Calculated properties

Calculations on monoclinic Al3BNP3 (Cm) (-1% biaxial strain in the (010) plane) with hybrid DFT (HSE06) yield a theoretical smallest direct gap of 1.132 eV and a median energy of the optical transitions of 5.861 eV.
With PET-OMAD-S (machine-learned potential), we obtain for rhombohedral Ga7P2Bi4Sb (R3m) an elastic constant C44 of 19.41 GPa, a Poisson's ratio (Hill average) of 0.306, a longitudinal speed of sound in a polycrystal of 3.440 km/s, a transverse speed of sound in a polycrystal of 1.818 km/s and an elastic Debye temperature of 200.2 K.
With vdW-DF-cx, we obtain for cubic SiH4 (I-43m) a volume of 14.7 Å³/atom.
With DFT-PBEsol, we obtain for monoclinic Co2PdCu2 (C2/m) (spins 120° spiral) (remark: doubtful) an energy relative to the parallel start of 158.6 meV per Co atom.
With DFT (r2SCAN), we obtain for Sr2GeO4 (Fddd) (-0.8% uniaxial strain along [100]) a volume of 16.1 Å³/atom.
With DFT-PBEsol, we obtain for tetragonal Cs2CdTiO4 (I-4) a shear modulus (Hill average) of 11.60 GPa, a Young's modulus (Hill average) of 32.17 GPa, an elastic constant C11 of 94.14 GPa, an elastic constant C12 of 29.80 GPa and an elastic constant C13 of 43.60 GPa.
Calculations on 211 MAX phase Nb2AlC (+2.4% shear strain between [1-100] and [11-20]) with DFT (LDA) yield a density of states within about 0.2 eV of the Fermi level of 0.403 states/eV per atom.
Calculations on L12 Pt3Ag (Pm-3m) (+1.5% uniaxial strain along [111]) with DFT-PBEsol yield a density of states within about 0.2 eV of the Fermi level of 0.921 states/eV per atom, a mean Fermi velocity of 4.223 10⁵ m/s, an energy relative to the unstrained cell of 2.540 meV/atom and a uniaxial stress, positive in tension of 3.588 GPa.
With TM, we obtain for tetragonal Ni2Cu2Al3 (I4mm) a density of states within about 0.2 eV of the Fermi level of 0.345 states/eV per atom.
Calculations on cubic Sr3SnS (Pm-3m) with DFT-PBEsol yield a volume of 34.9 Å³/atom.
With r²SCAN+rVV10, we obtain for monoclinic C6Cl4S6Os2 (C2/m) (at 2 GPa) a volume of 23.2 Å³/atom.
Calculations on orthorhombic CH3Br (Cmc2_1) with HSE06+D3 yield a volume of 13.9 Å³/atom.
Calculations on trigonal Se (P3121) with DFT (LDA) (remark: doubtful: the result may owe much to the strain of another method's geometry) yield a theoretical smallest direct gap of 1.415 eV. Measurements on it find a smallest direct gap of 1.95 eV (at an unstated temperature).
Calculations on tetragonal ScAlPAs (I4_1md) with DFT (r2SCAN) yield a density of 3.956 g/cm³, a mean distance to the nearest neighbour of 2.507 Å, a lattice constant a of 5.362 Å, a lattice constant c of 10.38 Å and a mean distance from the Sc site to its 5 nearest neighbours of 2.671 Å.
Calculations on tetragonal Pd9AgBi2 (P4/mmm) (at 6 GPa) with r²SCAN-L yield a theoretical band gap of 0.00 eV.
With DFT-PBEsol, we obtain for Pb2HgZn2Te5 (R3m) a volume of 35.3 Å³/atom.